According to PBEsol, Bi2OSeCl2 [P-4m2] has a cell volume per atom of 22.5 A^3/atom.
At the PBEsol level, orthorhombic ordered CdS0.5Se0.5 [No. 24] (biaxially strained by -2% in the (001) plane) shows a cell volume per atom of 26.1 A^3/atom.
According to rev-vdW-DF2, monoclinic ordered GeS0.5Te0.5 [No. 8] (uniaxial strain ∥ [100]: +2.4%) has a cell volume per atom of 25.4 A^3/atom.
At the PBE level, cubic BaTiO3 [Pm-3m] (remark: without LO-TO splitting) shows a highest phonon wavenumber at q = 0 (without LO–TO splitting) of 452 cm^-1. In the lab, BaTiO3 (P4mm) shows a highest zone-centre phonon of 515 cm⁻¹ (single crystal, Raman).